r²SCAN run on Nd2ZnO4 [Pmm2] finished: E_f = -2.93 eV/atom
r2SCAN+rVV10 run on BaSrAuBi [F-43m] finished: E_f = -0.99 eV/atom
r²SCAN run on LiMnO2 [P2_1/c] finished: E_f = -2.16 eV/atom; vs experimental value: LiMnO2 (Pmmn): formation enthalpy = -839.4 kJ/mol (powder, 300 K)
GGA-PBE run on LaPdIn2 [Cmcm] finished: E_f = -0.67 eV/atom